Pb3CGe2 [I-4m2]
functional: r2SCAN+rVV10+SOC
calculated band gap: 0.00 eV

RbMgTlF4 [I4mm], -1.2% isotropic strain within the (001) plane
functional: DFT (PBEsol)
calculated band gap: 4.03 eV

AgGaO2 [I-42d], +2.4% [110] uniaxial strain, lateral dimensions fixed
functional: HSE06 hybrid DFT
calculated band gap: 1.65 eV
experiment: unstrained AgGaO2 (α, R-3m): band gap 2.4 eV

Fr2NaGaCl6 [Fm-3m]
functional: r2SCANh
calculated band gap: 4.14 eV

ordered MgTe0.75S0.25 [P-43m]
functional: r2SCAN meta-GGA
calculated band gap: 2.55 eV

Mg3Cd2HgSe6 [P3m1]
functional: B3LYP
calculated band gap: 1.82 eV

Hf2Rh2AsP [P-4m2]
functional: DFT-LDA
calculated band gap: 0.55 eV

Na2AgTlBr6 [R3]
functional: GAM
calculated band gap: 0.70 eV

Mg4SnGeO8 [F-43m]
functional: SCAN0
calculated band gap: 5.51 eV

LaNiAs [P63/mmc]
functional: DFT-LDA
calculated band gap: 0.00 eV

AlGaSnI6 [R3]
functional: r2SCAN+D3(BJ)
calculated band gap: 2.46 eV

BaLuCuSe3 [Cmcm]
functional: PBEsol0
calculated band gap: 2.33 eV

Nb2NiAl8 [P4/mmm]
functional: r2SCAN+SOC
calculated band gap: 0.00 eV

Ti3Mn2Fe [P4/mmm], -3% isotropic strain within the (001) plane
functional: DFT-LDA
calculated band gap: 0.00 eV

HfZrIn [P4/nmm], -1.2% isotropic strain within the (110) plane
functional: DFT-LDA
calculated band gap: 0.00 eV

Sr6Te5Se [C2/m]
functional: RS-DDH
calculated band gap: 2.88 eV

D022 TaNi3, +1.2% isotropic strain within the (100) plane
functional: r2SCAN+SOC
calculated band gap: 0.00 eV

InBiTa2O8 [P-1]
functional: HSE06 hybrid DFT
calculated band gap: 4.45 eV

Bi2Sn3As6 [R3m]
functional: r2SCAN+SOC
calculated band gap: 0.00 eV

Hf2ZrRh6Ga3 [Immm]
functional: HSE06 hybrid DFT
calculated band gap: 0.00 eV

ordered W0.25Mo0.75 [Immm]
functional: LAK
calculated band gap: 0.00 eV

TaSi2 [Cmcm], on the lattice of ZrSi2
functional: DFT-LDA
calculated band gap: 0.00 eV
experiment: unstrained TaSi2 (P6222): band gap 0 eV (a metal, no gap)

HfW3C2As2 [P3m1]
functional: HSE06 hybrid DFT
calculated band gap: 0.00 eV

MgZn2O3 [I-4m2], -2.25% (110) biaxial strain, out-of-plane dimension fixed
functional: HSE12s
calculated band gap: 3.71 eV
experiment: MgZn2O3 (alloy, P63mc): band gap 3.99 eV (film, optical transmission)

hexagonal perovskite BaNiO3
functional: HSE06 hybrid DFT
calculated band gap: 3.17 eV

FeCoGe4 [Cmmm]
functional: OFR2
calculated band gap: 0.00 eV

TiIr5P [P4/mmm], fixed TiPt5P cell
functional: HSE06 hybrid DFT
calculated band gap: 0.00 eV

CoPt3 [Pm-3m], +1.5% isotropic strain within the (001) plane
functional: HSE06 hybrid DFT
calculated band gap: 0.00 eV

In3AlP2As2 [R3m], fixed Ga3AlP2As2 cell
functional: r2SCAN meta-GGA
calculated band gap: 1.27 eV

Ga4BAs5 [I-4m2]
functional: r2SCAN meta-GGA
calculated band gap: 0.79 eV

YNi2Ge [P63/mmc]
functional: HSE06 hybrid DFT
calculated band gap: 0.00 eV

CsRbLi4BiSb [Pmm2], P = 8 GPa
functional: HSE06 hybrid DFT
calculated band gap: 1.60 eV